Computed values

## Co4Fe3Ge in P4/mmm, #123, at 8 gigapascals
hybrid DFT (HSE06) results
density of states within about 0.2 eV of the Fermi level: 0.128 states/eV per atom
spin polarisation near the Fermi level: 98.64 %
largest spin moment on one atom: 3.318 μB

## Cd3ZnBa2Ge4 in C222, #21, using the Ba2MgCd3Ge4 cell parameters
r²SCAN+SOC results
remark: doubtful
density of states within about 0.2 eV of the Fermi level: 0.296 states/eV per atom

## Cd3Mg in Pm-3m, #221
DFT (LDA) results
density of states within about 0.2 eV of the Fermi level: 0.354 states/eV per atom
mean Fermi velocity: 12.37 10⁵ m/s

## hexagonal SnNi3, -2.4% [1-100] uniaxial strain
hybrid DFT (HSE06) results
density of states within about 0.2 eV of the Fermi level: 0.318 states/eV per atom
energy relative to the unstrained cell: 5.287 meV/atom
uniaxial stress, positive in tension: -5.706 GPa

## LiZr2Mg2 in I4/mmm, #139
OFR2 results
density of states within about 0.2 eV of the Fermi level: 0.904 states/eV per atom

## TaFePtPd in I-4m2, -2% biaxial strain in the (001) plane
DFT-PBEsol results
density of states within about 0.2 eV of the Fermi level: 1.096 states/eV per atom
mean Fermi velocity: 2.298 10⁵ m/s
spin polarisation near the Fermi level: -69.61 %
largest spin moment on one atom: 2.077 μB
energy relative to the unstrained cell: 11.57 meV/atom
mean in-plane stress, positive in tension: -6.762 GPa

## Ti3HfCN3 in Pm-3m, #221
hybrid DFT (HSE06) results
density of states within about 0.2 eV of the Fermi level: 0.300 states/eV per atom
shear modulus (Hill average): 198.3 GPa
Young's modulus (Hill average): 485.8 GPa
elastic constant C11: 583.2 GPa
elastic constant C12: 149.6 GPa
elastic constant C44: 186.9 GPa

## titanium trialuminide in Pmmm, #47
hybrid DFT (HSE06) results
density of states within about 0.2 eV of the Fermi level: 0.328 states/eV per atom

## scandium antimonide in P6_3/mmc, #194, at 0.5 gigapascals
r²SCAN+rVV10 results
density of states within about 0.2 eV of the Fermi level: 0.190 states/eV per atom
mean Fermi velocity: 5.051 10⁵ m/s

## LiAuZr in I4mm, #107, using the ZrAuCu cell parameters
DFT-PBEsol results
remark: doubtful: the average over energy may be far from the value at the Fermi level itself, and can even change the other way
density of states within about 0.2 eV of the Fermi level: 0.541 states/eV per atom

## AlB2-type chromium diboride, +2.25% biaxial (11-20) strain at constant perpendicular cell length
DFT (r2SCAN) results
density of states within about 0.2 eV of the Fermi level: 0.372 states/eV per atom
mean Fermi velocity: 3.520 10⁵ m/s
spin polarisation near the Fermi level: 61.21 %
largest spin moment on one atom: 2.197 μB
energy relative to the unstrained cell: 13.78 meV/atom
mean in-plane stress, positive in tension: 12.08 GPa
measured: unstrained CrB2 (hexagonal C32 (AlB2-type), P6/mmm): ordered moment 0.5 μB (single crystal, for Cr, neutron scattering)

## Y2IrNiB2N2 in P-4m2
WC results
density of states within about 0.2 eV of the Fermi level: 0.313 states/eV per atom

## VMoNbS6 in Cm, +2% biaxial strain in the (001) plane, other dimensions held
DFT (LDA) results
density of states within about 0.2 eV of the Fermi level: 0.482 states/eV per atom
energy relative to the unstrained cell: 11.36 meV/atom
mean in-plane stress, positive in tension: 4.885 GPa

## Ni4PdMo in F-43m, #216
HSE12 results
density of states within about 0.2 eV of the Fermi level: 0.436 states/eV per atom

## AlLa2Mg in Fm-3m, #225
OFR2 results
density of states within about 0.2 eV of the Fermi level: 0.820 states/eV per atom
mean Fermi velocity: 2.624 10⁵ m/s

## HfTiMnRu in P4mm
DFT (r2SCAN) results
density of states within about 0.2 eV of the Fermi level: 0.548 states/eV per atom
mean Fermi velocity: 4.413 10⁵ m/s
spin polarisation near the Fermi level: -59.44 %
largest spin moment on one atom: 1.561 μB

## Zr3Li in Cmcm, #63
DFT-PBEsol results
density of states within about 0.2 eV of the Fermi level: 1.064 states/eV per atom
shear modulus (Hill average): 23.01 GPa
Young's modulus (Hill average): 62.12 GPa
Poisson's ratio (Hill average): 0.350
longitudinal speed of sound in a polycrystal: 4.233 km/s
transverse speed of sound in a polycrystal: 2.035 km/s

## MgScAuCu in F-43m, on the lattice of MgScIrCu
DFT (LDA) results
density of states within about 0.2 eV of the Fermi level: 0.514 states/eV per atom
mean Fermi velocity: 6.110 10⁵ m/s

## Hf3S3Se2Te in P3m1, #156
r²SCAN+D3(BJ)-ATM results
density of states within about 0.2 eV of the Fermi level: 0.155 states/eV per atom

## Ga2Sb in P6_3/mmc, #194, -1.2% [0001] uniaxial strain
optB86b-vdW results
remark: doubtful
density of states within about 0.2 eV of the Fermi level: 0.430 states/eV per atom

## BaIrRhO6 in P312, -1% uniaxial strain along [0001]
DFT (LDA) results
density of states within about 0.2 eV of the Fermi level: 0.657 states/eV per atom
energy relative to the unstrained cell: 0.297 meV/atom
uniaxial stress, positive in tension: -0.719 GPa

## Ga4InN3As2 in R3m, #160
DFT (r2SCAN) results
density of states within about 0.2 eV of the Fermi level: 0.097 states/eV per atom

## CaIr2SiGe in I4mm
hybrid DFT (HSE06) results
density of states within about 0.2 eV of the Fermi level: 0.210 states/eV per atom
shear modulus (Hill average): 92.53 GPa
Young's modulus (Hill average): 228.1 GPa
elastic constant C11: 291.4 GPa
elastic constant C12: 103.5 GPa
elastic constant C13: 74.82 GPa

## Pt2IrV3 in C2/m, #12
OFR2 results
density of states within about 0.2 eV of the Fermi level: 0.723 states/eV per atom